Calculated properties

- monoclinic Fe$_{2}$Ni$_{2}$O$_{5}$ [C2/m]: r2SCAN+U volume per atom 10 Å³/atom
- tetragonal SrCo$_{2}$V$_{2}$O$_{8}$ (strontium cobalt vanadate) [I4$_{1}$cd]: r2SCAN+U volume per atom 12 Å³/atom
- tetragonal SbVZr [I4/mmm]: DFT-r2SCAN volume per atom 20 Å³/atom
- YAl2Si2 [P4/mmm]: DFT-r2SCAN volume per atom 18 Å³/atom [experimental value: YAl2Si2 (P-3m1): volume 20.06 Å³/atom (diffraction)]
- tetragonal TaTi$_{2}$ [I4/mmm]: DFT-PBE volume per atom 18 Å³/atom
- A15 trivanadium silicide: DFT-PBE volume per atom 13 Å³/atom [experimental value: volume 13.24 Å³/atom (diffraction)]
- rhombohedral Eu$_{2}$LiO$_{6}$Sb [R3]: DFT-r2SCAN volume per atom 12 Å³/atom
- Ti2CoIr [Fm-3m]: DFT-r2SCAN volume per atom 14 Å³/atom
- RhIr2Te3Cl3 [C2/m]: r2SCAN+D4 volume per atom 24 Å³/atom
- monoclinic CsMoNbS$_{3}$Tc [P2$_{1}$/m]: r2SCAN+rVV10 volume per atom 24 Å³/atom
- rhombohedral CKO$_{4}$Ti$_{4}$ [R$\bar{3}$m]: DFT-r2SCAN volume per atom 11 Å³/atom
- Ac2NiTcO6 [P21/c]: r2SCAN+U volume per atom 13 Å³/atom